DFT results

According to TM, a neutral Cd vacancy (site 1 of 5) in Pb2Cd5Te7 (space group P1) (28-atom cell) has a calculated largest eigenvalue gap in the neighborhood of the Fermi level of 0.637 eV and a calculated ε(lowest unoccupied) − ε(highest occupied) of 0.201 eV. At the DSH level, a Te_Mo center (site 1 of 2) in β-MoMgO4 (substituted fraction x = 1/4) shows a calculated largest eigenvalue gap in the neighborhood of the Fermi level of 6.710 eV and a calculated ε(lowest unoccupied) − ε(highest occupied) of 6.710 eV. In experiments on MoMgO4 (C2/m), the optical gap is 4.97 eV (the energy at which the edge's Urbach tails converge, from 100 to 500 K, by optical absorption, on a single crystal). According to PBEsol+D3, Al6Ge5 (space group R-3c) has a calculated largest eigenvalue gap in the neighborhood of the Fermi level of 0.391 eV and a calculated ε(lowest unoccupied) − ε(highest occupied) of 0.391 eV. According to HSE06+D3(BJ), a Sn_Cd (q = 0) center in SnCd2Br6 (space group C2/m) (cell size N_atoms = 36) has a calculated largest eigenvalue gap in the neighborhood of the Fermi level of 3.165 eV and a calculated ε(lowest unoccupied) − ε(highest occupied) of 3.165 eV. At the DSH level, an As_Cu center in chalcopyrite CuBS2 (6.25% As doping) shows a calculated largest eigenvalue gap in the neighborhood of the Fermi level of 1.747 eV and a calculated ε(lowest unoccupied) − ε(highest occupied) of 1.747 eV. As measured, undoped CuBS2 (I-42d) has a band gap of 3.61 eV (powder, UV-Vis diffuse reflectance). At the LAK level, Ag8Na4SrK11As8 (space group Cm) shows a calculated largest eigenvalue gap in the neighborhood of the Fermi level of 1.262 eV and a calculated ε(lowest unoccupied) − ε(highest occupied) of 0.000 eV. At the HISS level, a Cu_Si center (site 2 of 3) in HP2-SiS2 (substituted fraction x = 1/12) shows a calculated largest eigenvalue gap in the neighborhood of the Fermi level of 2.538 eV and a calculated ε(lowest unoccupied) − ε(highest occupied) of 0.651 eV. According to TASK, ordered Sn0.0625Ge0.5625Si0.375 (space group R3m) has a calculated largest eigenvalue gap in the neighborhood of the Fermi level of 0.833 eV and a calculated ε(lowest unoccupied) − ε(highest occupied) of 0.833 eV.